DFT results

| compound | symmetry | case | theory | remark | electron affinity (EA) [eV] | experiment |
|---|---|---|---|---|---|---|
| W4S7Te | Cm | sheet, 1 layer | WC | doubtful | 4.03 | - |
| copper(I) oxide (Cu₂O) | No. 224 | (111) surface plane, slab thickness = 9.9 Å | PBEsol+D3 | - | 4.38 | Cu2O (cuprite, Pn-3m): electron affinity = 3.2 eV |
| (010) Al₃AsSb₂ surface | No. 44 | slab thickness = 19.0 Å | PBE0@PBE | - | 3.83 | - |
| (11-20) InGaAlP₃ surface | No. 156 | slab thickness = 4.0 Å | HSE06@PBE | - | 3.42 | - |
| indium monosulfide (InS) | No. 160 | 2D form, thickness 1 layer | LDA | - | 4.91 | - |
| (11-20) ilmenite sodium antimonate surface | No. 148 | slab thickness = 5.3 Å | HSE06 | doubtful: the cells may differ in a second way, such as a distortion that only some of them made, so their differences needn't come from the stated change | 3.96 | - |
| (101) TlSe-type thallium indium ditelluride surface | - | slab thickness = 5.4 Å | LDA | - | 4.25 | - |
| (010) InGa₂AlP₄ surface | No. 8 | slab thickness = 9.9 Å | PBE0@PBE | - | 3.77 | - |
| (111) cubic silver(I) oxide surface | - | slab thickness = 10.9 Å | HSE06 | - | 4.21 | - |
| MgO | Fm-3m | (001) surface, 6.3 Å film | PBE+D3(BJ) | - | 1.71 | MgO (rocksalt, Fm-3m): electron affinity = 0.85 eV (300 K) |
| wurtzite CdO | P63mc | (10-10) surface, 15.7 Å film | r²SCAN | - | 5.26 | - |
| cadmium chloride (CdCl₂) | No. 166 | 2D form, layer count 3 | HSE06@PBE | - | 4.01 | - |